DFT results

B2 ReTi by GGA-PBEsol => volume 14.7 Å³/atom; vs lab value: volume 14.95 Å³/atom (diffraction)
SnPb4S3Se2 [Imm2], (100) plane strained biaxially by -1% by GGA-PBEsol => energy relative to the unstrained cell 1.792 meV/atom, mean in-plane stress, positive in tension -1.103 GPa
RbHg4P2Bi [R-3m] by GGA-PBEsol => lowest optical phonon at the zone centre (negative if imaginary) 17.68 cm⁻¹
Zr2Ag3 [P4/nmm] by GGA-PBEsol => formation energy -0.12 eV/atom